Calculated properties

1. RbAuS [Cmcm, orthorhombic]: PET-OMAD-S (machine-learned potential) volume 29 Å³/atom; vs observed: volume 29.63 Å³/atom (diffraction)
2. ZnPt2In [Cmcm]: SevenNet-0 (machine-learned potential) volume 17 Å³/atom
3. CsFeF6 [R-3m, rhombohedral]: PBEsol+U volume 17 Å³/atom
4. LiGaSTe [I212121, orthorhombic]: r2SCAN-L volume 24 Å³/atom
5. CaTe [P63/mmc], +1.5% uniaxial strain along [1-100]: r2SCAN meta-GGA volume 33 Å³/atom; vs observed: unstrained CaTe (Fm-3m): volume 31.93 Å³/atom (diffraction)
6. SrBi2O4 [C2/m, monoclinic], -1% uniaxial strain along [001]: rVV10 volume 18 Å³/atom
7. Sc4NiPt3Sb4 [P-43m, cubic]: DFT-LDA volume 20 Å³/atom
8. Ni3Ag2Bi [P-6m2]: r2SCAN meta-GGA volume 17 Å³/atom
9. Sr2Ru2NiIrAs4 [C222], -2.4% biaxial strain in the (010) plane: r2SCAN meta-GGA volume 19 Å³/atom
10. CuP [Cmcm, orthorhombic]: rev-vdW-DF2 volume 15 Å³/atom
11. ZnAl2O4 spinel, -1.5% uniaxial strain along [110]: WC volume 9 Å³/atom; vs observed: unstrained ZnAl2O4 (Fd-3m): volume 9.44 Å³/atom (diffraction)
12. Co2NbSi2 [I4/mmm, tetragonal], +1.6% biaxial strain in the (100) plane: mBEEF volume 13 Å³/atom
13. TaV2MoSe6 [R3], at 5 GPa: r2SCAN meta-GGA (remark: doubtful) volume 20 Å³/atom
14. CrB4 [Immm, orthorhombic], -0.8% uniaxial strain along [100]: DFT-LDA volume 7 Å³/atom; vs observed: unstrained CrB4 (Immm): volume 7.48 Å³/atom (293 K, diffraction)
15. TaZr2Mo5 [I4/mmm, tetragonal]: r2SCAN+SOC volume 17 Å³/atom
16. WZ InP: AM05 volume 25 Å³/atom; vs observed: InP (F-43m): volume 25.27 Å³/atom (diffraction)
17. VSe [P63/mmc], -0.8% biaxial strain in the (0001) plane: HSE06 hybrid DFT (remark: not the ground state) volume 19 Å³/atom; vs observed: unstrained VSe (P63/mmc): volume 16.59 Å³/atom (diffraction)
18. BaCaCu2P2 [P-3m1]: PET-OMat-S (machine-learned potential) volume 21 Å³/atom
19. ordered Mg0.2Cd0.8Te [R3m, rhombohedral], +0.75% uniaxial strain along [1-100]: r2SCAN+rVV10 volume 34 Å³/atom
20. SrAgSi [P63/mmc]: PET-OMat-S (machine-learned potential) volume 26 Å³/atom
21. Ti2RuSi2 [C2/m, monoclinic]: r2SCAN meta-GGA volume 15 Å³/atom
22. ordered Mg0.4Cd0.6S0.8Se0.2 [Imm2, orthorhombic], +0.75% biaxial strain in the (001) plane: BLYP volume 27 Å³/atom
23. YZrP2 [R-3m]: rMS-RPBEl volume 21 Å³/atom
24. Sc3AlO6 [R-3, rhombohedral]: DFT (PBEsol) volume 11 Å³/atom
25. NbZn2Ga [P4/mmm, tetragonal]: DFT (PBEsol) volume 15 Å³/atom
26. ordered Na0.5Li0.5CoO2 [R-3m, rhombohedral], 2 + 2 superlattice: DFT (PBEsol) volume 9 Å³/atom
27. YNi4Cu [F-43m, cubic]: HISS volume 13 Å³/atom
28. CsBrCl2 [R-3m, rhombohedral]: r2SCAN meta-GGA volume 33 Å³/atom
29. MgScTiCSn [Pmmm, orthorhombic], +0.75% uniaxial strain along [010]: r2SCAN meta-GGA volume 17 Å³/atom
30. YZr2Rh3 [P4/mmm, tetragonal]: vdW-DF2 volume 20 Å³/atom
31. TaMoN2 [Pmma, orthorhombic]: optB86b-vdW volume 10 Å³/atom
32. MnCoTe [F-43m], -1.5% uniaxial strain along [111]: rMS-RPBEl volume 16 Å³/atom